Simulation summary

When Ga3AlSb2As2 (Amm2) (1 + 1 superlattice) is calculated with PBEsol, the volume is 25.7 Å³ per atom.
We ran PBEsol on perovskite BaSnO₃ and found that its volume is 14.1 Å³ per atom. Experimentally, it has a volume of 13.87 Å³/atom (diffraction).
We ran PBE on HfWO₄ (No. 4) and found that its volume is 11.1 Å³ per atom.
We ran PET-MAD-S 1.6 (machine-learned potential) on BaFCl (No. 129) and found that its volume is 23.5 Å³ per atom. Experimentally, BaFCl (P4/nmm) has a volume of 23.25 Å³/atom (diffraction).
When TaNbRe2 (C2/m) is calculated with PBEsol, the volume is 15.9 Å³ per atom.
When ZnCdTe₂ (No. 156) (1 + 1 superlattice) is calculated with PBE, the volume is 32.8 Å³ per atom.
When FePdNi₂ (No. 123) is calculated with MACE-MPA-0 (machine-learned potential), the volume is 12.5 Å³ per atom.
We ran MACE-MPA-0 (machine-learned potential) on BaNi2AsP (Cmme) (2 + 2 superlattice) and found that its volume is 19.4 Å³ per atom.
We ran vdW-DF-cx on HfZrCl8 (P2) (1 + 1 superlattice) and found that its volume is 27.1 Å³ per atom.
We ran GFN1-xTB (tight binding) on GaP (R-3m) and found that its volume is 23.5 Å³ per atom. In the lab, GaP (F-43m) shows a volume of 20.24 Å³/atom (diffraction).
We ran LDA on In₄Ga₂Sb₃As₃ (No. 31) (2 + 2 superlattice) and found that its volume is 28.3 Å³ per atom.
We ran Stillinger-Weber (force field) on Cd₂SeTe (No. 156) and found that its volume is 30.7 Å³ per atom.